Computed values

## InNbS₄ (#166)
LDA results
E_f: -0.9 eV atom⁻¹

## MgGeN₂ (#166), +2% isotropic strain within the (0001) plane
GGA-PBEsol results
V/N: 10 Å^3/atom

## Al2B2N3Sb (Cm)
GGA-PBEsol results
mean first-shell distance ⟨R⟩ for the Sb site: 2.313 angstrom

## Sc2Pt3Si2 (Pbam), +2.25% biaxial strain in the (010) plane
GGA-PBE results
a: 6.559 angstrom
lattice parameter b: 8.611 angstrom
c-axis lattice parameter: 4.159 angstrom
D_calc: 10.34 g/cc
mean NN distance: 2.553 angstrom
shortest bond length from Pt to its first coordination sphere: 2.412 angstrom
experiment: Sc2Pt3Si2 (Pbam): a = 6.349, b = 8.68, c = 4.032 Å (298 K, diffraction, on the paper's own axes)

## Hf₃ZrC₂N₂ (#12), (001) in-plane biaxial strain of +2.4%, no out-of-plane cell relaxation
GGA-PBE results
remark: doubtful
ΔE vs. the undeformed cell: 25.04 meV per atom

## ThAu (#63)
GGA-PBEsol results
DOS near EF (about ±0.2 eV): 1.052 states/eV per atom
avg. Fermi velocity vF: 3.289 10⁵ m/s

## alpha-NaVO₃, (001) in-plane biaxial strain of +2%, no out-of-plane cell relaxation
r2SCANh results
calculated band gap: 4.4 eV
experiment: unstrained NaVO3 (C2/c): band gap 3.1 eV (powder, 295 K, diffuse reflectance)

## Mo₃Nb₂VS₁₂, freestanding sheet, isotropic in-plane strain of -3%
GFN1-xTB (tight binding) results
DOS near EF (about ±0.2 eV): 0.729 states/eV per atom
ΔE vs. the undeformed cell: 15.31 meV per atom
mean normal membrane stress (tension positive): -2.984 N/m

## α-quartz SiO₂, uniaxial strain ε = -2.4% along [0001]
GGA-PBE results
a: 5.044 angstrom
c-axis lattice parameter: 5.385 angstrom
D_calc: 2.522 g/cc
mean NN distance: 1.625 angstrom
shortest bond length from Si to its first coordination sphere: 1.625 angstrom
longest center-to-vertex distance in the Si coordination polyhedron: 1.628 angstrom
experiment: unstrained SiO2 (α-quartz (low quartz), P3121): density 2.65 g/cm³; unstrained SiO2 (α-quartz, P3121): a = 4.913, c = 5.405 Å

## Ni₃O₄ (#227), +3% isotropic strain within the (001) plane
GGA-PBEsol results
V/N: 9 Å^3/atom

## SnGeSi₁₀ (#8)
GGA-PBEsol results
remark: doubtful: the gap is so narrow that the bands may be inverted
directional harmonic mean hole mass ⟨1/mh*⟩⁻¹: 0.196 mₑ

## TiNbVN₃ (#44)
r2SCAN+rVV10 results
net spin moment: 0.3 μB/atom

## Hf2SiN4 (Imma)
PET-OMat-S (machine-learned potential) results
minimum optical phonon frequency ω_min at the Γ point (imaginary modes negative): -156.5 cm⁻¹

## B3NPAs (P3m1)
GGA-PBEsol results
calculated direct gap Eg,dir: 0.218 eV

## ZrPdS4 (P2/m)
rev-vdW-DF2 results
V/N: 20 Å^3/atom

## HfZrO₄ (#7), -1.5% isotropic strain within the (001) plane
WC results
remark: doubtful
effective mass of electrons: 1.93 mₑ